compound & symmetry & case & method & remark & computed Eg [eV] & measured \\
\hline
Pt-Ru-Ga-Al compound PtRu₂GaAl₂ & Cmmm, orthorhombic & - & PW91 & - & 0.00 & - \\
ω-Zr & P6/mmm, hexagonal & - & PW91 & - & 0.00 & band gap 0 eV (ω, a metal, no gap) \\
Sn3GeSe4 & R3m & - & DFT-PBEsol & - & 0.00 & - \\
Cd₂SSe & P3m1, trigonal & - & DFT-PBE & - & 0.64 & - \\
cubic AlN (110) & F-43m, cubic & 7.7 Å slab & DFT-r2SCAN & - & 2.81 & bulk AlN (zincblende, F-43m): band gap 5.4 eV (0 K) \\
OsSSb (001) & P2₁/c, monoclinic & 5.8 Å slab & DFT-HSE06 & - & 0.00 & bulk OsSSb (P21/c): band gap 1.2 eV (thermal gap, from data above 700 K, resistivity vs temperature) \\
rock-salt ZnO & Fm-3m & - & HSE06@PBE & - & 2.44 & ZnO (phase not stated): band gap 3.44 eV (2 K) \\
O₆Se₂Ti & P2₁/c, monoclinic & - & DFT-PBE & - & 2.57 & - \\
zirconium tin sulfide (ZrSn₂S₆) & C2/m, monoclinic & atomically thin sheet, 1 layer thick & r2SCAN+D3(BJ) & - & 1.35 & - \\
titanium niobium silicide (TiNbSi₄) & Pmma, orthorhombic & (100)-oriented surface, 5.4 Å slab & DFT-r2SCAN & - & 0.00 & - \\
SSb₄SeTe₄ & C2/m, monoclinic & atomically thin sheet, number of layers: 2 & r2SCAN+D3(BJ) & - & 0.59 & - \\
GeSb2S2Te2 & R3m & sheet, 2 layers & DFT (LDA) & - & 0.15 & - \\
Cd2SnO4 & Pbam & (010) surface, 14.9 Å film & DFT-PBEsol & - & 0.56 & - \\
titanium tin sulfide (TiSnS₄) & C2/m, monoclinic & atomically thin sheet, 1 layer thick & PBE+D3(BJ) & doubtful: the gap is so narrow that the bands may be crossed or inverted & 0.05 & - \\
FeSSb & P2₁/c, monoclinic & - & DFT-HSE06 & - & 1.37 & - \\
γ-F₂Sn (001) & P4₁2₁2, tetragonal & 12.4 Å slab & DFT-HSE06 & - & 4.45 & - \\
1T-SSeSn & - & atomically thin sheet, number of layers: 2 & HSE06@PBE & - & 1.45 & SSeSn (alloy, P-3m1): band gap 1.59 eV (nanostructure, diffuse reflectance) \\
Sr-Pd-Pt compound SrPdPt₄ & P-6m2, hexagonal & - & DFT-PBE & - & 0.00 & - \\
Li-La-Bi compound LiLaBi₂ & P4/nmm, tetragonal & (100)-oriented surface, 4.5 Å slab & DFT-PBEsol & doubtful: the gap is so narrow that the bands may be crossed or inverted & 0.02 & - \\
Hf-W-Bi compound Hf₃W₃Bi₂ & R32, rhombohedral & - & DFT-PBE & - & 0.00 & - \\
AlAs₄BGa₂ (11-20) & P3m1, trigonal & 3.8 Å slab & PBE+D3(BJ) & - & 1.39 & - \\
tetragonal O₃SrTi (100) & I4/mcm, tetragonal & 11.0 Å slab & DFT-PBEsol & - & 2.52 & bulk O3SrTi (I4/mcm): band gap 3.2 eV (single crystal, 4.2 K, spectroscopic ellipsometry) \\
Ga4B2Sb3P3 & P1 & - & PBE+D3 & doubtful: so small a gap may close between the k-points & 0.09 & - \\
scandium indium nitride (Sc₂InN₃) & P2₁/m, monoclinic & - & DFT-HSE06 & - & 2.35 & - \\
Li-Ag-Cd compound Li₂AgCd & - & (100)-cut slab, approximately 11 Å thick, {110} in cubic notation & DFT (LDA) & - & 0.00 & - \\
Ga4As3P & P-43m & - & DFT (LDA) & - & 0.79 & Ga4As3P (alloy, F-43m): band gap 1.72 eV (film, photoluminescence) \\
rhombohedral GeTe (11-20) & - & 10.4 Å slab & BLYP & - & 0.62 & bulk GeTe (R3m): optical gap 0.8 eV (crystalline, approximate absorption edge, probably Burstein-shifted above the true gap) \\
rock-salt TiN & Fm-3m & (001) surface, 4.3 Å film & DFT (LDA) & - & 0.00 & bulk TiN (rock-salt (B1), Fm-3m): band gap 0 eV (a metal, no gap) \\
Fe-Co-Ni compound Fe₂CoNi & Cmcm, orthorhombic & (001)-oriented surface, 8.1 Å slab & DFT-r2SCAN & - & 0.00 & - \\
indium gallium nitride (InGaN₂) & P-4m2, tetragonal & - & HSE06@PBE & - & 1.16 & In0.5Ga0.5N (alloy, wurtzite, P63mc): band gap 1.75 eV (film, 295 K, optical absorption) \\
HfMoO5 & Cm & - & HSE06@PBE & doubtful: the cells may differ in a second way, such as a distortion that only some of them made, so their differences needn't come from the stated change & 2.49 & - \\
BrCrS & Pmmn, orthorhombic & atomically thin sheet, number of layers: 2 & DFT-HSE06 & - & 1.83 & BrCrS (Pmmn): optical gap 1.33 eV (film, 2 layers, 4 K, micro-photoluminescence) \\